First-principles data

[PET-OMat-S (machine-learned potential)] CsRb2MnO4 in I-4: average volume per atom = 24 Å³ per atom
[GGA-PBEsol] tetragonal SnS in I4/mmm, no. 139: average volume per atom = 26 Å³ per atom; vs experiment: SnS (Pnma): volume = 24.54 Å³/atom (diffraction)
[HSE] tetragonal Sn2HgMgP4 in I-4, no. 82: average volume per atom = 25 Å³ per atom
[GGA-PBEsol] tetragonal Al3Co4Ti in I4/mmm, no. 139: average volume per atom = 12 Å³ per atom
[HSE] corundum-type In2O3 in R-3c: average volume per atom = 13 Å³ per atom; vs experiment: volume = 12.61 Å³/atom (diffraction)
[r²SCAN] tetragonal U3Si, +2.4% isotropic strain within the (100) plane: average volume per atom = 20 Å³ per atom; vs experiment: unstrained U3Si (I4/mcm): volume = 19.77 Å³/atom (diffraction)
[r²SCAN] cubic Na3TeF in Pm-3m, no. 221, +0.5% isotropic strain within the (001) plane: average volume per atom = 20 Å³ per atom
[GGA-PBEsol] hexagonal SnGaFe6 in P-6m2, no. 187: average volume per atom = 12 Å³ per atom
[HISS] rhombohedral AlFe3Mn2S8 in R-3m, no. 166: average volume per atom = 19 Å³ per atom
[PET-OMat-S (machine-learned potential)] Cs2AgBiBr6 in Fm-3m: average volume per atom = 38 Å³ per atom
[GGA-PBEsol] monoclinic Cr2V2C3 in C2/m, no. 12, +1% isotropic strain within the (001) plane: average volume per atom = 10 Å³ per atom
[GGA-PBEsol] Nb3Cr5C4 in P4mm, spins alternating (110) planes: average volume per atom = 11 Å³ per atom
[MACE-MPA-0 (machine-learned potential)] cubic BiBaO3 in Pm-3m, no. 221, pressure: 1.5 GPa: average volume per atom = 17 Å³ per atom; vs experiment: BiBaO3 (C2/m) at ambient pressure: volume = 16.51 Å³/atom (diffraction)
[GGA-PBEsol] δ′-Ti2N, uniaxially strained by -1.2% along [001]: average volume per atom = 12 Å³ per atom; vs experiment: unstrained Ti2N (I41/amd): volume = 12.58 Å³/atom (diffraction)
[HSE] tetragonal LaAsO4 in I41/amd, no. 141, -3% isotropic strain within the (001) plane: average volume per atom = 14 Å³ per atom
[r²SCAN] SrCa3Cu4 in P3m1: average volume per atom = 28 Å³ per atom
[PET-OMat-S (machine-learned potential)] tetragonal MnHf2 in I4/mmm, no. 139: average volume per atom = 18 Å³ per atom
[GGA-PBEsol] rhombohedral Cu3SrBa2As3 in R32, no. 155, ordering with R32 symmetry, 58% of pairs unlike: average volume per atom = 23 Å³ per atom
[SevenNet-0 (machine-learned potential)] K2PbTa2O7 in I4/mmm: average volume per atom = 15 Å³ per atom
[GGA-PBEsol] monoclinic Al2Ga2N3P in Cm, no. 8, uniaxially strained by -1% along [001]: average volume per atom = 13 Å³ per atom
[r²SCAN] trigonal Zn2CdSe2Te in P3m1, no. 156: average volume per atom = 27 Å³ per atom
[PET-MAD-S 1.6 (machine-learned potential)] Mg3YTe4 in Cmmm, +3% biaxial strain in the (001) plane: average volume per atom = 29 Å³ per atom
[PET-OMat-S (machine-learned potential)] monoclinic Pd4CoFe in P21/m, no. 11: average volume per atom = 14 Å³ per atom
[rev-vdW-DF2] orthorhombic Sn2SeTe in Pmn21, no. 31, uniaxially strained by +1.6% along [100]: average volume per atom = 30 Å³ per atom